Simulation summary

Task: estimate the HSE06 result for the (100) surface of ThZn4 (space group I4/mmm, No. 139) (8.4 Å slab).
Answer: density of states N(E) averaged over approximately EF ± 0.2 eV 0.658 states/eV per atom

Q: What does r2SCAN give for Y2PdAuAl4 (space group Pm, No. 6)?
A: The density of states N(E) averaged over approximately EF ± 0.4 eV is 0.266 states/eV per atom.

Measurements on bulk BaCu2Se2 (Pnma) find a band gap of 1.63 eV (diffuse reflectance).
Task: estimate the PBEsol result for the (11-20) surface of BaCu2Se2 (space group P-3m1, No. 164) (4.2 Å slab).
Answer: computed minimum direct band gap 1.198 eV

Task: estimate the rev-vdW-DF2 result for MnFe6Ga (space group P-6m2, No. 187) (remark: doubtful: it includes the strain energy of another functional's geometry).
Answer: formation energy per atom -0.03 eV atom⁻¹